DFT results

According to MACE-MPA-0 (machine-learned potential), strontium iron arsenide (SrFe2As2) (No. 139) has a volume of 18.0 Å³ per atom. Experimentally, it has a volume of 19.04 Å³/atom (diffraction). At the PBEsol level, nickel sulphide (NiS) (No. 131) (in the PtS lattice) shows a net magnetic moment of 0.00 μB per atom. At the MACE-MPA-0 (machine-learned potential) level, AlC2CdHf4 (No. 187) (remark: without LO-TO splitting) shows a highest zone-center phonon frequency of 450 cm⁻¹. At the GFN1-xTB (tight binding) level, a nanosheet of SSeZr (biaxially strained in plane by +3%) shows a theoretical smallest direct gap of 0.829 eV. At the PBE level, N7Nb2Ta2Ti3 (No. 160) (at 6 GPa) shows a lattice constant a of 3.039 Å, a lattice constant c of 53.04 Å, a density of 9.270 g/cm³, a mean distance to the nearest neighbour of 2.146 Å, a shortest distance from Nb to its first shell of neighbours of 2.185 Å and a longest distance from Nb to its first shell of neighbours of 2.225 Å. According to PBEsol, Be3O4Zn (No. 121) has a lattice constant a of 4.026 Å, a lattice constant c of 7.854 Å, a density of 4.080 g/cm³, a mean distance to the nearest neighbour of 1.696 Å, a shortest distance from O to its first shell of neighbours of 1.655 Å and a longest distance from O to its first shell of neighbours of 1.685 Å. According to PET-MAD-S 1.6+D3(BJ) (machine-learned potential), 3C-carborundum (No. 216) (-1% (001) biaxial strain) has a volume of 10.1 Å³ per atom. Experimentally, unstrained SiC (F-43m) has a volume of 10.35 Å³/atom (diffraction). According to PBEsol, CN3Ti8 (No. 10) (at 12 GPa) has a density of states within about 0.4 eV of the Fermi level of 0.511 states/eV per atom. According to rSCAN, ClNaO3 (No. 11) (remark: doubtful) has a hole mass (harmonic mean over directions) of 3.719 m_e. At the PBE level, NbPbS2 (No. 194) shows a shear modulus (Hill average) of 26.42 GPa, a Young's modulus (Hill average) of 70.55 GPa, an elastic constant C11 of 144.9 GPa, an elastic constant C12 of 47.61 GPa, an elastic constant C13 of 21.56 GPa and an elastic constant C33 of 170.2 GPa. According to revPBE, alpha-Zr (P63/mmc) has a density of states within about 0.2 eV of the Fermi level of 1.005 states/eV per atom. At the PBEsol level, bct elemental tin (No. 139) shows a volume of 26.2 Å³ per atom. When it is measured, the volume is 29.51 Å³/atom (diffraction). At the PBE level, N6Ti5Zr (No. 12) (+0.5% axial strain in the [100] direction) shows a density of states within about 0.4 eV of the Fermi level of 0.413 states/eV per atom, an energy relative to the unstrained cell of 0.312 meV/atom and a uniaxial stress, positive in tension of 1.971 GPa. At the r2SCAN level, GaInS3 (No. 12) (-0.5% (001) biaxial strain) shows a lattice constant a of 16.38 Å, a lattice constant b of 3.755 Å, a lattice constant c of 7.206 Å, a density of 4.299 g/cm³, a mean distance to the nearest neighbour of 2.336 Å and a shortest distance from In to its first shell of neighbours of 2.548 Å. At the PBE+D3(BJ) level, InGaSSe (R3m) (-1.6% biaxial strain in the (0001) plane) shows a lattice constant a of 3.759 Å, a lattice constant c of 24.24 Å, a density of 4.966 g/cm³, a mean distance to the nearest neighbour of 2.491 Å, a shortest distance from S to its first shell of neighbours of 2.511 Å and a longest distance from S to its first shell of neighbours of 2.511 Å. At the PBE level, ordered In0.5Al0.5P0.5As0.5 (No. 156) (-2.4% (0001) biaxial strain) (remark: without LO-TO splitting) shows a highest zone-center phonon frequency of 391 cm⁻¹.